First-principles data

MoGeO4 [I41md, tetragonal] by CHGNet 0.3.0 (machine-learned potential) => average volume per atom 11 A^3/atom
indium monobismuthide [P4/nmm, tetragonal], (110) in-plane biaxial strain of +1.6% by mBEEF => average volume per atom 32 A^3/atom [observed: unstrained InBi (P4/nmm): volume = 29.88 Å³/atom (diffraction)]